First-principles data

hafnium vanadium silicide Hf3VSi2 in Cmmm, #65 by hybrid DFT (HSE06) (remark: doubtful: the average over energy may be far from the value at the Fermi level itself, and can even change the other way) -> density of states N(E) averaged over approximately E_F ± 0.4 eV 0.515 states/eV per atom
AuGeBi in P3m1, #156 by DFT-PBEsol -> density of states N(E) averaged over approximately E_F ± 0.4 eV 0.456 states/eV per atom
antiperovskite SnY3C by WC -> density of states N(E) averaged over approximately E_F ± 0.4 eV 0.412 states/eV per atom
titanium tantalum niobium nitride TiTa3Nb2N6 in R32, #155 by DFT-PBEsol -> density of states N(E) averaged over approximately E_F ± 0.4 eV 0.281 states/eV per atom, G_H 213.5 GPa, VRH Young's modulus 530.4 GPa, c11 636.7 GPa, c12 218.6 GPa, c13 174.7 GPa
Ta2MoCu6Al3 intermetallic in Cmmm, #65 by LDA (VWN) -> density of states N(E) averaged over approximately E_F ± 0.4 eV 0.420 states/eV per atom
SnHfSe2Te2 in C2/m, #12 by optPBE-vdW -> density of states N(E) averaged over approximately E_F ± 0.4 eV 0.196 states/eV per atom
ordered Zr2Si0.75Ge0.25 in P422, #89 by DFT-PBEsol -> density of states N(E) averaged over approximately E_F ± 0.4 eV 0.581 states/eV per atom, G_H 91.08 GPa, VRH Young's modulus 222.4 GPa, largest normal-mode wavenumber at the simulation cell's Brillouin-zone center 335.0 cm⁻¹, excess enthalpy over a mechanical mixture of I4/mcm Zr2Si and I4/mcm Zr2Ge 1.051 meV/atom, Poisson's ratio (Voigt–Reuss–Hill average) 0.221
CdGa2 intermetallic in I41/amd, #141 by hybrid DFT (HSE06) -> density of states N(E) averaged over approximately E_F ± 0.4 eV 0.355 states/eV per atom
Au4Al intermetallic in I4/m, #87 by LDA (VWN) -> density of states N(E) averaged over approximately E_F ± 0.4 eV 0.285 states/eV per atom
hafnium titanium zirconium nitride HfTi4ZrN6 in P4/mmm, #123 by r2SCAN+SOC -> density of states N(E) averaged over approximately E_F ± 0.4 eV 0.377 states/eV per atom
ordered LaRu2Si0.5Ge1.5N in Amm2, #38 by DFT (LDA) -> density of states N(E) averaged over approximately E_F ± 0.4 eV 0.490 states/eV per atom
manganese platinum arsenide Mn3PtAs in P-4m2, #115 by DFT-PBEsol -> density of states N(E) averaged over approximately E_F ± 0.4 eV 0.765 states/eV per atom, maximum site-projected spin moment 3.280 Bohr magnetons
rock salt YS by DFT-PBEsol -> density of states N(E) averaged over approximately E_F ± 0.4 eV 0.419 states/eV per atom, G_H 47.58 GPa, VRH Young's modulus 123.9 GPa, c11 265.2 GPa, c12 24.23 GPa, c44 22.57 GPa [expt.: shear modulus 48.9 GPa (from the elastic constants, on a single crystal), Young's modulus 125.5 GPa (single crystal, isotropic average of ultrasonic single-crystal elastic constants), C11 250 GPa, C12 20 GPa, C44 30 GPa]
CuNi3 in Fmmm by DFT (r2SCAN) -> density of states N(E) averaged over approximately E_F ± 0.4 eV 0.960 states/eV per atom, spin polarization near the Fermi level -66.99 %, largest normal-mode wavenumber at the simulation cell's Brillouin-zone center 300.2 cm⁻¹, maximum site-projected spin moment 0.743 Bohr magnetons
CuAu-I-type MnPt, +0.75% biaxial strain in the (110) plane by DFT (r2SCAN) -> density of states N(E) averaged over approximately E_F ± 0.4 eV 0.343 states/eV per atom, largest normal-mode wavenumber at the simulation cell's Brillouin-zone center 220.0 cm⁻¹, maximum site-projected spin moment 4.120 Bohr magnetons, E_strain 1.320 meV/atom, mean biaxial stress (tension positive) 1.899 GPa [expt.: unstrained MnPt (P4/mmm): ordered moment 4.3 μB (powder, for Mn, 295 K, neutron diffraction)]
ordered TiTa0.5Nb0.5Cu4 in C2/m, #12 by r2SCAN+SOC -> density of states N(E) averaged over approximately E_F ± 0.4 eV 0.423 states/eV per atom